First-principles data

Crystal; Symmetry; System; measured; Method; Remark; Result
Sr2ZrNbO6; I4/m; -; -; PBE; -; density of states N(E) averaged over approximately E_F ± 0.2 eV 0.247 states/eV per atom
GaB2AsSb2; No. 44; -; -; PET-OMAD-S+D3(BJ) (machine-learned potential); without LO-TO splitting; highest phonon wavenumber at q = 0 (without LO–TO splitting) 632 1/cm
Li2CdSiS4; No. 82; uniaxial [001] strain of -3%, laterally clamped; -; PBE+D3(BJ); -; "strain energy 4.034 meV atom⁻¹; σ_uniaxial (tensile > 0) -1.925 GPa"
Si2GeSn; No. 156; (10-10) plane strained biaxially by +2.4%, remaining dimensions unchanged; -; PET-MAD-S 1.6 (machine-learned potential); -; "strain energy 13.71 meV atom⁻¹; average in-plane normal stress (+ tensile, − compressive) 3.540 GPa"
WMoS2Te2; No. 156; biaxial ε_∥ = +3%, (0001) plane; -; PBE+D3(BJ); -; atomic volume 21.4 Å³ per atom
TaNbC2; P3m1; on the lattice of TaNbN2; -; r2SCAN; -; "density of states N(E) averaged over approximately E_F ± 0.2 eV 0.617 states/eV per atom; average band velocity magnitude at E_F 4.160 10⁵ m/s"
RbKMg2F6; P4/mmm; -2.4% biaxial strain in the (001) plane, other dimensions held; -; HSE06@PBE; -; theoretical direct band gap 10.16 eV
Cu3Co; No. 44; -; -; MACE-MPA-0 (machine-learned potential); -; "Hill-averaged shear modulus G_H 53.75 GPa; Young's modulus E in the Hill approximation 143.5 GPa; ν_H 0.335; polycrystalline longitudinal sound velocity 4.949 km/s; speed of sound (shear waves, polycrystal) 2.465 km/s; elastic Debye temperature θ_D 362.6 K"
wurtzite GaP; No. 186; biaxial ε_∥ = +2%, (0001) plane; unstrained GaP (F-43m): volume 20.24 Å³/atom (diffraction); PBEsol; -; atomic volume 21.2 Å³ per atom
ScAlO3; No. 155; ordered, space group R3, 43% unlike pairs; ScAlO3 (Pnma): volume 9.30 Å³/atom (283 K, diffraction); SevenNet-0 (machine-learned potential); -; atomic volume 10.3 Å³ per atom
Ti3Ge; No. 223; -; -; r2SCAN; -; atomic volume 16.0 Å³ per atom
In2GaPSb2; No. 156; -; -; r2SCAN; -; theoretical band gap E_g 0.00 eV